Simulation summary

α-quartz SiO2 [#154], start: r²SCAN by G0W0@r2SCAN -> smallest direct energy gap from single-shot GW with r²SCAN orbitals and eigenvalues 10.06 eV, difference between the direct and fundamental band gaps (G0W0 from r2SCAN) 0.31 eV; vs lab value: SiO2 (P42/mnm): optical gap = 8.75 eV (single crystal, 290 K, optical absorption threshold)
Mg2BiN [R-3m], (10-17) surface by r²SCAN -> surface energy per unit area 0.6 J m⁻²